Simulation summary

B3LYP gives pyrite-type PtSb2 (space group Pa-3, no. 205) an elastic constant C33 of 212 GPa, an elastic constant C44 of 48.7 GPa and an elastic constant C66 of 48.7 GPa. In the lab, it shows a C44 of 59 GPa (pyrite, single crystal, 298 K, ultrasonic pulse-echo).
B3LYP gives CaO4W (space group I4_1/a, no. 88) an elastic constant C33 of 118 GPa, an elastic constant C44 of 30.3 GPa and an elastic constant C66 of 37.5 GPa. As measured, it has a C33 of 125 GPa (scheelite, single crystal, 298 K), a C44 of 34 GPa (single crystal, 293 K) and a C66 of 47.7 GPa (4.2 K, ultrasound velocities).
DFT-LDA gives Mn3Sn (space group P6_3/mmc, no. 194) an elastic constant C33 of 364 GPa, an elastic constant C44 of 30.9 GPa and an elastic constant C66 of 85.3 GPa. Experimentally, it has a C33 of 165.3 GPa (hexagonal kagome, antiferromagnetic, single crystal, 300 K, resonant ultrasound spectroscopy), a C44 of 52 GPa (hexagonal kagome, antiferromagnetic, single crystal, 300 K, resonant ultrasound spectroscopy) and a C66 of 50.8 GPa (hexagonal kagome, antiferromagnetic, single crystal, 300 K, resonant ultrasound spectroscopy).
revPBE gives cubic BaO3Sn (space group Pm-3m, no. 221) an elastic constant C33 of 232 GPa, an elastic constant C44 of 86.6 GPa and an elastic constant C66 of 86.6 GPa.
PBE0 predicts that dhcp La has an elastic constant C33 of 49.9 GPa, an elastic constant C44 of 12.8 GPa and an elastic constant C66 of 15.3 GPa.
rVV10 predicts that Ni2O4Si (space group Fd-3m, no. 227) has an elastic constant C33 of 325 GPa, an elastic constant C44 of 84.2 GPa and an elastic constant C66 of 84.2 GPa. Experiment gives it a C44 of 106 GPa (single crystal, 293 K, Brillouin spectroscopy).
DFT (PBEsol) gives o-C3Fe7 (space group Pnma, no. 62) an elastic constant C33 of 458 GPa, an elastic constant C44 of 129 GPa and an elastic constant C66 of 67.3 GPa.
revPBE gives AlF6LiSr (space group P-31c, no. 163) an elastic constant C33 of 88.2 GPa, an elastic constant C44 of 34.9 GPa and an elastic constant C66 of 28.4 GPa.
DFT (PBEsol) gives face-centered cubic Pt an elastic constant C33 of 356 GPa, an elastic constant C44 of 72.6 GPa and an elastic constant C66 of 72.6 GPa. When Pt (Fm-3m) is measured, the C44 is 73.4 GPa (single crystal, 300 K, inelastic X-ray scattering).
PBE+D3 gives chalcopyrite CuGaTe2 (space group I-42d, no. 122) an elastic constant C33 of 75.8 GPa, an elastic constant C44 of 34.6 GPa and an elastic constant C66 of 35.2 GPa.
HSEsol gives AlLiO6Si2 (space group C2/c, no. 15) an elastic constant C33 of 287 GPa, an elastic constant C44 of 103 GPa and an elastic constant C66 of 87.3 GPa.
revPBE predicts that diamond cubic Si has an elastic constant C33 of 150 GPa, an elastic constant C44 of 73.7 GPa and an elastic constant C66 of 73.7 GPa. Experiment gives it a C33 of 166.1 GPa (single crystal, sample axes, axes 1 and 2 not cube axes, laser ultrasonics group velocity) and a C44 of 79.5 GPa (diamond cubic, single crystal, 300 K, picosecond acoustics phonon imaging).
optB86b-vdW gives antifluorite Na2S (space group Fm-3m) an elastic constant C33 of 55.0 GPa, an elastic constant C44 of 18.0 GPa and an elastic constant C66 of 18.0 GPa. As measured, it has a C44 of 21.3 GPa (antifluorite).
r2SCAN+rVV10 gives filled skutterudite LaRu4Sb12 an elastic constant C33 of 216 GPa, an elastic constant C44 of 45.9 GPa and an elastic constant C66 of 45.9 GPa.
r2SCAN+D3 gives face-centered cubic Pb an elastic constant C33 of 54.7 GPa, an elastic constant C44 of 19.0 GPa and an elastic constant C66 of 19.0 GPa. In experiments on it, the C44 is 14.8 GPa (fcc, 300 K).
BLYP gives DyVO4 (space group I41/amd) an elastic constant C33 of 283 GPa, an elastic constant C44 of 44.2 GPa and an elastic constant C66 of 19.9 GPa. Experiment gives it a C66 of 15 GPa (tetragonal I4_1/amd, 298 K, Brillouin scattering).
PBE+D3 gives CaO5SiTi (space group C2/c, no. 15) an elastic constant C33 of 240 GPa, an elastic constant C44 of 50.0 GPa and an elastic constant C66 of 65.1 GPa.
RPBE gives ilmenite FeO3Ti an elastic constant C33 of 207 GPa, an elastic constant C44 of 40.8 GPa and an elastic constant C66 of 66.5 GPa.
PBE+D3 gives wolframite-type MnO4W (remark: D3 may have made this false) an elastic constant C33 of 262 GPa, an elastic constant C44 of 65.6 GPa and an elastic constant C66 of 39.4 GPa.
r2SCAN0 predicts that wurtzite GaN (space group P63mc) has an elastic constant C33 of 428 GPa, an elastic constant C44 of 106 GPa and an elastic constant C66 of 123 GPa. As measured, it has a C33 of 398 GPa (wurtzite, single crystal, bulk), a C44 of 105 GPa (wurtzite) and a C66 of 123 GPa (give or take 10).
PBE0 predicts that A15 Mo3Si (space group Pm-3n) has an elastic constant C33 of 534 GPa, an elastic constant C44 of 132 GPa and an elastic constant C66 of 132 GPa. In experiments on it, the C44 is 130 GPa (single crystal, nanoindentation).
PBE0 gives rocksalt TeTm (valence configuration includes 4f) an elastic constant C33 of 93.3 GPa, an elastic constant C44 of 19.6 GPa and an elastic constant C66 of 19.6 GPa. Experiment gives it a C44 of 18.6 GPa.
r2SCAN+D4 predicts that KTP-type O5PRbTi has an elastic constant C33 of 176 GPa, an elastic constant C44 of 58.4 GPa and an elastic constant C66 of 48.5 GPa.
RPBE gives cubic BH4Rb (space group F-43m, no. 216) an elastic constant C33 of 17.5 GPa, an elastic constant C44 of 4.9 GPa and an elastic constant C66 of 4.9 GPa.
PBE+D3 gives Tl (space group P6_3/mmc, no. 194) an elastic constant C33 of 55.4 GPa, an elastic constant C44 of 9.1 GPa and an elastic constant C66 of 4.9 GPa. As measured, it has a C33 of 52.8 GPa (hexagonal, single crystal, 298 K, adiabatic), a C44 of 7.2 GPa (hexagonal, single crystal, 298 K) and a C66 of 2.7 GPa (hexagonal, single crystal, 298 K).
SCAN gives Bi2MnTe4 (space group R-3m, no. 166) an elastic constant C33 of 24.6 GPa, an elastic constant C44 of 13.7 GPa and an elastic constant C66 of 21.2 GPa.
r2SCANh predicts that BNaO8Si3 (space group P-1, no. 2) has an elastic constant C33 of 120 GPa, an elastic constant C44 of 61.2 GPa and an elastic constant C66 of 40.3 GPa.
HSE06+D3 gives akimotoite (MgSiO3) (space group R-3) an elastic constant C33 of 396 GPa, an elastic constant C44 of 118 GPa and an elastic constant C66 of 163 GPa. In experiments on it, the C33 is 382 GPa (ilmenite structure, 298 K), the C44 is 106 GPa (ilmenite structure, 298 K) and the C66 is 152 GPa (ilmenite, single crystal).
PBE+D3 gives As2Pt (space group Pa-3, no. 205) an elastic constant C33 of 319 GPa, an elastic constant C44 of 72.4 GPa and an elastic constant C66 of 72.4 GPa.
HSE06 hybrid DFT predicts that scheelite F4LiY has an elastic constant C33 of 165 GPa, an elastic constant C44 of 40.9 GPa and an elastic constant C66 of 26.3 GPa. Experimentally, F4LiY (I41/a) has a C33 of 156 GPa (ultrasonic), a C44 of 40.9 GPa (single crystal) and a C66 of 17.7 GPa (tetragonal, single crystal, 298 K).
r2SCAN+rVV10 predicts that corundum-type V2O3 (space group R-3c) has an elastic constant C33 of 369 GPa, an elastic constant C44 of 101 GPa and an elastic constant C66 of 91.8 GPa. When it is measured, the C33 is 332 GPa (trigonal, single crystal, 293 K, ultrasonic) and the C44 is 80 GPa (trigonal, single crystal, 293 K, ultrasonic).
DFT-LDA predicts that cubic perovskite EuO3Ti has an elastic constant C33 of 403 GPa, an elastic constant C44 of 97.4 GPa and an elastic constant C66 of 97.4 GPa. As measured, it has a C44 of 116.3 GPa (cubic perovskite, single crystal, 288 K, resonant ultrasound spectroscopy).